| Crystal | Space group | Case | expt. | Method | Remark | Result |
|---|---|---|---|---|---|---|
| NaAlF4 | Cmcm | - | a = 3.612, b = 14.947, c = 5.262 Å (diffraction, on the paper's own axes) | r²SCAN | - | lattice parameter along the a axis 3.615 Å; b lattice parameter 14.88 Å; lattice constant c 5.238 Å; crystal density 2.969 g/cc; average distance from each atom to its closest neighbor 1.878 Å; average nearest-neighbor distance around Al (CN = 6) 1.803 Å |
| Al$_8$P$_4$Sb$_3$As | No. 160 | - | - | SevenNet-l3i5 (machine-learned potential) | - | K$_0$ 60 GPa |
| SnGe$_2$N$_4$ | No. 11 | - | - | revPBE | doubtful: it includes the strain energy of another functional's geometry | formation energy from the elements 0.30 eV atom⁻¹ |
| Ta2O5 | Pmmn | (010) surface, 13.1 Å film | bulk Ta2O5 (phase not stated): band gap 3.85 eV (crystalline) | GGA-PBEsol | - | calculated E$_g$ 1.05 eV |
| LiRuN | No. 186 | $\mathrm{V_{N}}^{×}$ defect, +1.6% biaxial epitaxial strain on (0001) (ordered-phase indexing), 24-atom simulation cell | - | revTPSS | - | calculated E$_{gap}$ (HOMO-LUMO) 0.000 eV |
| cuprite-type Ag$_2$O | No. 224 | (111) slab, thickness t = 10.7 Å | bulk Ag2O (Pn-3m): band gap 1.2 eV | LDA | - | calculated E$_g$ 0.44 eV |
| GeBi$_2$Se$_4$ | No. 160 | $\mathrm{Sb_{Ge}}$ defect, on 1 of 4 sublattice sites | - | LDA | doubtful: it includes the strain energy of another functional's geometry | substitution energy 0.11 eV |
| Bi$_2$Sb$_2$SeTe$_5$ | No. 6 | - | - | GLLB-SC | - | CBM effective mass 0.12 m_0 |
| B1 NbC | - | (001) slab, thickness t = 9.0 Å | NbC (Fm-3m): mean surface energy 2.35 J/m² | SevenNet-0 (machine-learned potential) | - | specific surface energy 1.44 J/m² |
| B20 RuGe | No. 198 | (001) slab, thickness t = 7.2 Å | - | PET-MAD-S 1.6+D3(BJ) (machine-learned potential) | - | specific surface energy 2.27 J/m² |
| germanane (GeH) | No. 164 | two-dimensional structure, 3-layer slab | - | PBE0@PBE | - | valence band maximum below the vacuum level 5.55 eV |
| defect chalcopyrite HgGa$_2$Se$_4$ | - | $\mathrm{Bi_{Se}}$ defect, 12.5% Bi doping | - | r²SCAN | - | lattice parameter along the a axis 5.813 Å; lattice constant c 11.26 Å; average of the 3 shortest interatomic distances from the doping site 2.762 Å; change in cell volume per atom 3.753 % |